Task: estimate the DFT-PBE result for Ca2SO [P4/mmm].
Answer: average electron effective mass 0.43 m₀

Q: What does DFT-r2SCAN give for fluorite-type CoSi2 [Fm-3m]?
A: The average volume per atom is 12.5 Å^3/atom.
In the lab, CoSi2 (Fm-3m) shows a volume of 12.87 Å³/atom (diffraction).

Q: What does revPBE give for CoNiSi4 [P4/mmm] (at 6 GPa)?
A: The theoretical band gap is 0.00 eV.

Task: estimate the mBJ result for β-SnS [Cmcm] (-1.2% uniaxial strain along [001]).
Answer: hole conductivity effective mass (directional harmonic mean) 0.145 m₀
Experiment gives unstrained SnS (orthorhombic, Pnma) a hole mass of 0.95 m_e (density-of-states).

Task: estimate the WC result for CuAlSn [I4mm].
Answer: density of states N(E) averaged over approximately E_F ± 0.2 eV 0.372 states/eV per atom and average Fermi velocity 11.58 10⁵ m/s

Task: estimate the PET-OMAD-S (machine-learned potential) result for Ca2TiGeAs4 [I-4] (remark: without LO-TO splitting).
Answer: highest optical phonon frequency at Γ 324 cm-1

Q: What does DFT-PBEsol give for B2 TiNi [Pm-3m]?
A: The density of states N(E) averaged over approximately E_F ± 0.2 eV is 1.367 states/eV per atom and the average Fermi velocity is 3.460 10⁵ m/s.

Task: estimate the DFT (LDA) result for InVP2I2 [Pm] (remark: doubtful: it includes the strain energy of another functional's geometry).
Answer: ΔE_f -0.24 eV atom⁻¹

Q: What does DFT (LDA) give for ZrTiN2 [Cmmm] (-0.5% biaxial strain in the (010) plane)?
A: The theoretical band gap is 0.00 eV.

Q: What does DFT-r2SCAN give for monoclinic HfO2 [P21/c] (remark: doubtful: it includes the strain energy of another functional's geometry)?
A: The ΔE_f is -3.80 eV atom⁻¹.
When HfO2 (P21/c) is measured, the formation enthalpy is -1113 kJ/mol (monoclinic, 298 K).

Q: What does PET-OMat-S (machine-learned potential) give for Hf2Ti3B2C3 [Cm]?
A: The average volume per atom is 11.8 Å^3/atom.

Task: estimate the DFT (LDA) result for trigonal Se [P3221] (-2.25% uniaxial strain along [11-20], other dimensions held) (remark: doubtful: it relaxed to a cell whose proportions differ from the given one's by over 8%).
Answer: energy difference ΔE with respect to the unstrained lattice 2.717 meV/atom and applied uniaxial stress (σ > 0 for tension) -1.728 GPa